Computed values

Within PET-OMat-S (machine-learned potential), ThNiPb (P-62m) is found to have a bulk modulus B_0 of 92 GPa.

CuGaBTe4 (I-4) was studied in PET-OMAD-S (machine-learned potential), where its bulk modulus B_0 equals 43 GPa.

tungsten sulfide (WS3) (Pm-3m) was studied in DFT-r2SCAN, where its bulk modulus B_0 equals 103 GPa.

Al5P2As2Sb (R3m) was studied in MACE-MPA-0+D3(BJ) (machine-learned potential), where its bulk modulus B_0 equals 87 GPa.

intermetallic LaBi2 (Cmmm) was studied in MACE-MPA-0 (machine-learned potential), where its bulk modulus B_0 equals 48 GPa.

indium aluminum arsenide (InAl2As3) (P3m1) was studied in PET-MAD-S 1.6 (machine-learned potential), where its bulk modulus B_0 equals 63 GPa.

yttrium scandium indium nitride (Y2ScInN4) (R3m) was studied in PET-MAD-S 1.6+D3(BJ) (machine-learned potential), where its bulk modulus B_0 equals 170 GPa.

Within PET-OMAD-S (machine-learned potential), copper gallium silicide (Cu6GaSi) (Pmm2) is found to have a bulk modulus B_0 of 138 GPa.

Within MACE-MPA-0 (machine-learned potential), Pt3Pd2Ni3Si4 (Pm) is found to have a bulk modulus B_0 of 184 GPa.

Within DFT-PBE, Ga2AlP2As (P3m1) is found to have a bulk modulus B_0 of 72 GPa.

Pt (Fm-3m) was studied in rev-vdW-DF2, where its bulk modulus B_0 equals 262 GPa. Experiment gives it a bulk modulus of 275.3 GPa.

Within PET-OMat-S (machine-learned potential), titanium tantalum oxide (TiTaO4) (Pmn2_1) is found to have a bulk modulus B_0 of 183 GPa.

face-centered cubic Pd was studied in DFT-PBE, where its bulk modulus B_0 equals 172 GPa. Experiment gives it a bulk modulus of 187 GPa (fcc).

Within DFT-PBEsol, fluorite TiO2 (Fm-3m) is found to have a bulk modulus B_0 of 268 GPa. As measured, TiO2 (phase not stated) has a bulk modulus of 214 GPa (adiabatic).

Within PET-OMat-S (machine-learned potential), TiCuAl (P3m1) is found to have a bulk modulus B_0 of 97 GPa.

ω-Zr (P6/mmm) was studied in PW91, where its bulk modulus B_0 equals 99 GPa. In the lab, Zr (P6/mmm) shows a bulk modulus of 104 GPa (ultrasonic interferometry at 6.9-10.9 GPa).